Simulation summary

| compound | symmetry | system | theory | remark | result | experiment |
|---|---|---|---|---|---|---|
| SrMg2PtZn | I4mm | - | r²SCAN+SOC | - | N(E) within ~0.2 eV of EF 0.446 states/eV per atom | - |
| CaCuF₆ | R-3 | - | WC | doubtful: the average over energy may be far from the value at the Fermi level itself, and can even change the other way | N(E) within ~0.2 eV of EF 0.650 states/eV per atom | - |
| AlYPd2 | P4/mmm | on the lattice of MgYPd2 | hybrid DFT (HSE06) | - | N(E) within ~0.2 eV of EF 0.369 states/eV per atom; mean Fermi velocity ⟨vF⟩ 7.907 10⁵ m/s | - |
| Mo₂IrNi | Pmmm | - | DFT (PBEsol) | - | N(E) within ~0.2 eV of EF 0.724 states/eV per atom; mean Fermi velocity ⟨vF⟩ 3.847 10⁵ m/s; G_VRH 144.1 GPa; E_VRH 372.6 GPa; Poisson's ratio (Voigt–Reuss–Hill average) 0.293; vL (polycrystal) 6.061 km/s | - |
| HfCu₂Al | P6₃/mmc | - | HISS | - | N(E) within ~0.2 eV of EF 0.216 states/eV per atom | - |
| Ta₄CoSi | I422 | - | hybrid DFT (HSE06) | - | N(E) within ~0.2 eV of EF 0.713 states/eV per atom; G_VRH 105.0 GPa; E_VRH 274.6 GPa; elastic stiffness c11 358.2 GPa; elastic stiffness c12 199.2 GPa; elastic stiffness c13 158.0 GPa | - |
| Ga₃In₂Bi₅ | I-4m2 | +1.6% (100) biaxial strain | r²SCAN+SOC | - | N(E) within ~0.2 eV of EF 0.124 states/eV per atom | - |
| CeScSi | I4/mmm | -2% biaxial strain in the (001) plane | hybrid DFT (HSE06) | - | N(E) within ~0.2 eV of EF 0.314 states/eV per atom; spin polarization near the Fermi level 46.65 %; maximum spin magnetic moment on a single atom 1.234 μ_B | unstrained CeScSi (P-1): ordered moment = 1.51 μB (for Ce, 1.5 K, neutron powder diffraction) |
| Nb₂ZrTiN₄ | P3m1 | with the lattice vectors of Hf₂ZrTiN₄ | DFT (r2SCAN) | - | N(E) within ~0.2 eV of EF 0.290 states/eV per atom | - |
| TaAu3Al2 | P4/mmm | - | hybrid DFT (HSE06) | - | N(E) within ~0.2 eV of EF 0.287 states/eV per atom | - |
| C15 NbCr₂ | Fd-3m | (001) plane strained biaxially by +1.5%, remaining dimensions unchanged | hybrid DFT (HSE06) | - | N(E) within ~0.2 eV of EF 0.580 states/eV per atom; E(ε) − E(0) 9.939 meV atom⁻¹; average in-plane normal stress (+ tensile, − compressive) 7.407 GPa | - |
| ZrWN | Imma | - | hybrid DFT (HSE06) | - | N(E) within ~0.2 eV of EF 0.320 states/eV per atom | - |
| Li₃Cu | Fm-3m | - | r²SCAN+D3(BJ)-ATM | - | N(E) within ~0.2 eV of EF 0.346 states/eV per atom; mean Fermi velocity ⟨vF⟩ 7.716 10⁵ m/s; free-carrier plasma energy averaged over all directions 6.527 eV; direction-averaged resistivity scaling figure of merit (ρ0λ) 10.02 10⁻¹⁶ Ω m² | - |
| Ru₇Ir | Cmm2 | - | HISS | - | N(E) within ~0.2 eV of EF 0.633 states/eV per atom | - |
| Ru₂CuAl₃ | Pm | with the lattice vectors of Ag₂CuAl₃ | hybrid DFT (HSE06) | - | N(E) within ~0.2 eV of EF 0.557 states/eV per atom | - |
| LaRhP | I41md | -1.6% uniaxial strain along [110] | optB88-vdW | - | N(E) within ~0.2 eV of EF 0.547 states/eV per atom; E(ε) − E(0) 1.796 meV atom⁻¹; stress along the uniaxial loading direction (positive for tension) -1.843 GPa | - |
| MnAu₅ | Cmmm | - | DFT-LDA | - | N(E) within ~0.2 eV of EF 0.423 states/eV per atom; spin polarization near the Fermi level -26.08 %; maximum spin magnetic moment on a single atom 3.909 μ_B | - |
| MnPd₅ | Cmmm | - | WC | - | N(E) within ~0.2 eV of EF 1.156 states/eV per atom; spin polarization near the Fermi level 9.10 %; maximum spin magnetic moment on a single atom 3.934 μ_B | - |
| PtAl₅ | P-3m1 | - | vdW-DF-cx | - | N(E) within ~0.2 eV of EF 0.395 states/eV per atom | - |
| Y₂ScCu₃ | P4/mmm | - | BEEF-vdW | - | N(E) within ~0.2 eV of EF 0.635 states/eV per atom | - |
| Ti3W5 | Im-3m | - | DFT (r2SCAN) | - | N(E) within ~0.2 eV of EF 1.255 states/eV per atom | - |
| HfFe₅ | F-43m | +3.6% strain applied along the [110] axis | OFR2 | - | N(E) within ~0.2 eV of EF 0.573 states/eV per atom; spin polarization near the Fermi level -17.83 %; maximum spin magnetic moment on a single atom 2.954 μ_B | - |
| Ti₂Al₅ | C2/m | - | hybrid DFT (HSE06) | - | N(E) within ~0.2 eV of EF 0.416 states/eV per atom | - |
| ScZrRuCu | P4mm | - | DFT (PBEsol) | - | N(E) within ~0.2 eV of EF 0.789 states/eV per atom; G_VRH 53.92 GPa; E_VRH 142.5 GPa; elastic stiffness c11 221.8 GPa; elastic stiffness c12 98.67 GPa; elastic stiffness c13 97.25 GPa | - |
| ZnSnBi₂ | I-42d | - | hybrid DFT (HSE06) | - | N(E) within ~0.2 eV of EF 0.026 states/eV per atom | - |
| TiRuCoP₂ | I-4m2 | - | MS1 | - | N(E) within ~0.2 eV of EF 0.454 states/eV per atom | - |
| Zr2TaCN | C2 | - | hybrid DFT (HSE06) | - | N(E) within ~0.2 eV of EF 0.249 states/eV per atom | - |
| Co₄PtNi | P6/mmm | - | r²SCAN+rVV10 | - | N(E) within ~0.2 eV of EF 0.716 states/eV per atom; spin polarization near the Fermi level -63.49 %; maximum spin magnetic moment on a single atom 2.097 μ_B | - |
| ZrAgGa₂ | P4/mmm | - | PBEsol+SOC | - | N(E) within ~0.2 eV of EF 0.363 states/eV per atom | - |
| LuPdSn | P-62m | - | PBEsol+U+SOC | - | N(E) within ~0.2 eV of EF 0.354 states/eV per atom | - |
| ZrV4W | F-43m | at 3 GPa | r²SCAN+rVV10 | - | N(E) within ~0.2 eV of EF 1.395 states/eV per atom | - |
| Sr₂RhGaN | P4/mmm | - | optB88-vdW | - | N(E) within ~0.2 eV of EF 0.616 states/eV per atom | - |